Simulation summary

Formula  Symmetry  System  Theory  Remark  Result  observed
Y3PSb2  Fmmm  -  HSE  -  cell volume per atom 27.3 Å³ per atom  -
Ga1 Hf2 Nb1  No. 123  (110)-oriented surface, 9.7 Å film  GGA-PBEsol  -  surface energy γ 1.98 J m-2  -
Zn2CrAl3O8  R-3m  neutral Al-on-Zn antisite, 28-atom cell  r²SCAN  -  calculated widest gap in the density of states around E_F 2.522 eV; calculated energy of the lowest unoccupied state relative to the highest occupied state 0.000 eV  -
H2 Pd1 Rb2  No. 139  (001)-oriented surface, 19.0 Å film  r²SCAN  -  EA 0.46 eV  -
pyrite-type ZnO2  -  substitutional boron impurity at the zinc site, 1 in 8  LDA  doubtful  calculated widest gap in the density of states around E_F 1.236 eV  ZnO2 (Pa-3): band gap = 4.5 eV (nanostructure, optical measurement)
Mo3 S6 Se2 V1  No. 187  neutral molybdenum antisite on the sulfur site (Mo_S) (site 2 of 3), 36-atom cell  HSEsol  doubtful: the moment doesn't fit the electron count, so bands are partly filled on this k-mesh  calculated energy of the lowest unoccupied state relative to the highest occupied state 0.000 eV; total spin magnetic moment of the cell 3.501 μB; largest single-site spin moment (m_max) 2.124 μB  -
Al3 Ce1 Ni2  No. 191  -  r2SCAN+rVV10+SOC  -  DOS near E_F (about ±0.4 eV) 1.194 states/eV per atom  -
C3 Ta2 Zr1  No. 15  (010)-oriented surface, 9.6 Å film  HSE  doubtful: it includes the strain energy of another functional's geometry  surface energy γ 3.43 J m-2  -
Mo1 S1 Te3 W1  No. 156  neutral tungsten vacancy (VW) (next to 3 S and 3 Te), 48-atom cell  PBE0  -  calculated widest gap in the density of states around E_F 0.929 eV; calculated energy of the lowest unoccupied state relative to the highest occupied state 0.929 eV  -
Mg1 Pb3 S3 Se1  No. 160  neutral selenium vacancy (VSe), 32-atom cell, from the pure elements  HSE  doubtful: it includes the strain energy of another functional's geometry  E_form 2.25 eV  -
As1 Ge1 Ru2 Sr1  No. 107  iron at the ruthenium position (FeRu), 1 in 10  SG4  -  DOS near E_F (about ±0.4 eV) 0.549 states/eV per atom  -
C1 I2 Y2  No. 166  two-dimensional crystal, 2 layers  HSE06+D3  -  calculated energy gap 1.19 eV  -